First-principles data

| Formula | Symmetry | System | experiment | Functional | Remark | Result |
|---|---|---|---|---|---|---|
| Ca2MgTe2S | Immm | - | - | HSE06 | - | calculated band-gap energy 2.75 eV |
| Ba2Y2Zn3Ag5 | P1 | - | - | r²SCAN | - | mass density 6.671 g/cc; mean nearest-neighbour distance 2.839 Å; lattice parameter a 6.170 Å; unit-cell parameter b 6.252 Å; c-axis length 8.747 Å; mean interatomic distance between zinc and its 3 nearest neighbouring atoms 2.694 Å |
| Sr4SbTe2Cl | I4/mmm | ε_biax = +2.4% in the (100) plane | - | r2SCAN50 | - | calculated band-gap energy 3.92 eV |
| SrLaPSe | R3m | ε_biax = +1.6% in the (0001) plane | - | PBEsol | - | lowest optical-branch frequency at the BZ center (negative for an imaginary mode) 95.33 cm⁻¹ |
| Ba3SrHf4O12 | Amm2 | ε_biax = +2.4% in the (001) plane | - | HSE12 | - | calculated direct gap E_g,dir 5.631 eV |
| Pd2Zn3 | P-3m1 | - | - | PBEsol | - | formation enthalpy -0.34 eV/atom |
| Ba2TlNbO6 | I4/m | - | - | PBEsol | - | formation enthalpy -2.44 eV/atom |
| Li2ZrGeN2O2 | Pmm2 | - | - | WC | - | calculated band-gap energy 0.81 eV |
| AgCu4Sn | F-43m | - | - | LDA | - | calculated band-gap energy 0.00 eV |
| Ti2TaWN4 | I4/mmm | - | - | HISS+SOC | - | volume 9.7 Å³ per atom |
| Ti4NbMo3N4 | I4mm | - | - | HSEsol | - | volume 11.7 Å³ per atom |
| ScGaN2 | R-3m | -1% uniaxial strain along [0001] | - | r²SCAN | - | average strain perpendicular to the loading direction 0.178 % |
| Y3InS | Pm-3m | - | - | PBEsol | - | volume 26.5 Å³ per atom |
| MgTe | F-43m | uniaxially strained by +2% along [001], zero transverse strain | unstrained MgTe (F-43m): band gap = 3.6 eV | LDA | - | calculated band-gap energy 2.07 eV |
| Ni2AuZn | Cmmm | - | - | PBEsol | doubtful: the average over energy may be far from the value at the Fermi level itself, and can even change the other way | DOS near E_F (about ±0.2 eV) 0.660 states/eV per atom |
| In3Ga2AlAs6 | P3m1 | - | - | r²SCAN | - | lowest optical-branch frequency at the BZ center (negative for an imaginary mode) 32.15 cm⁻¹; directionally averaged lattice thermal conductivity κ_L at room temperature 15.36 W/m·K; lattice contribution to the thermal conductivity normal to the c axis at room temperature 18.14 W/m·K; orientation-averaged phonon thermal conductivity at room temperature for isotopically pure material 15.46 W/m·K |
| TiTaZn2 | P4/mmm | - | - | HSE06 | - | net spin moment 0.26 μ_B/atom |
| Al6WO12 | R-3 | - | - | MACE-MPA-0 (machine-learned potential) | - | volume 9.3 Å³ per atom |
| TaRh2Al | P4/mmm | - | - | AM05 | - | DOS near E_F (about ±0.2 eV) 0.504 states/eV per atom; mean Fermi speed 5.899 10⁵ m/s |
| Al3P2As | Cm | - | - | r2SCAN+SOC | doubtful: it includes the strain energy of another functional's geometry | formation enthalpy -0.70 eV/atom |
| AlBN2 | Cm | at p = 1.5 GPa | - | HSE06 | - | calculated band-gap energy 4.25 eV |
| Ag3InAl6 | P-3m1 | - | - | HSE06 | doubtful: it includes the strain energy of another functional's geometry | formation enthalpy 0.04 eV/atom |
| La2In2O2Se3S | Pmc21 | - | - | HSE06 | - | calculated direct gap E_g,dir 2.006 eV |
| Ti3InB | Pm-3m | - | - | LAK | - | volume 16.6 Å³ per atom |